hexagonal diamond (carbon), -2% isotropic strain within the (0001) plane by SCC-DFTB (tight binding) → mean atomic volume 5 A^3/atom; vs experiment: unstrained C (P63/mmc): volume = 5.66 Å³/atom (diffraction)
cotunnite hafnium dioxide, +2% isotropic strain within the (010) plane by MACE-MPA-0+D3(BJ) (machine-learned potential) → mean atomic volume 10 A^3/atom; vs experiment: unstrained HfO2 (P21/c): volume = 11.53 Å³/atom (diffraction)
hcp Nb in P63/mmc by LDA → mean atomic volume 18 A^3/atom; vs experiment: Nb (Im-3m): volume = 17.98 Å³/atom (diffraction)
SiS2-type beryllium bromide, uniaxial strain ∥ [001]: -3.6% by LDA → mean atomic volume 24 A^3/atom; vs experiment: unstrained BeBr2 (Ibam): volume = 26.77 Å³/atom (diffraction)
hexagonal indium(III) nitride by LAK → mean atomic volume 16 A^3/atom; vs experiment: volume = 15.39 Å³/atom (diffraction)
Zr2VN3 in P-6m2 by LDA → mean atomic volume 11 A^3/atom
HfTa3O8 in Pmmm, -3% uniaxial strain along [010] by PET-MAD-S 1.6 (machine-learned potential) → mean atomic volume 12 A^3/atom
Zn3TlPAs2 in P-6m2, #187, +1% isotropic strain within the (0001) plane by PET-OMat-S (machine-learned potential) → mean atomic volume 23 A^3/atom
BaCaF2Cl2 in P4mm, +1.6% uniaxial strain along [001] by LDA → mean atomic volume 19 A^3/atom
Mg3Cu2O4Cl2 in I4/mmm, at 3 GPa by r2SCAN → mean atomic volume 12 A^3/atom
cubic lead zirconium oxide in Pm-3m, #221, pressurized to 6 GPa by PBEsol → mean atomic volume 14 A^3/atom; vs experiment: PbZrO3 (Pbam) at ambient pressure: volume = 14.27 Å³/atom (100 K, diffraction)
Mg3ZnO4 in R3m, #160 by MACE-MPA-0 (machine-learned potential) → mean atomic volume 10 A^3/atom
SrPbTiSnO6 in Pmm2, #25, +1.5% isotropic strain within the (001) plane by MACE-MPA-0 (machine-learned potential) → mean atomic volume 14 A^3/atom
MgO in F-43m by PET-OMat-S+D3(BJ) (machine-learned potential) → mean atomic volume 12 A^3/atom; vs experiment: MgO (Fm-3m): volume = 9.34 Å³/atom (296 K, diffraction)
Co3Pt2Pd in P4/mmm, -0.8% uniaxial strain along [110] by EAM (force field) → mean atomic volume 13 A^3/atom
Sr2NbTiO6 in P4/mmm, #123 by PBEsol → mean atomic volume 13 A^3/atom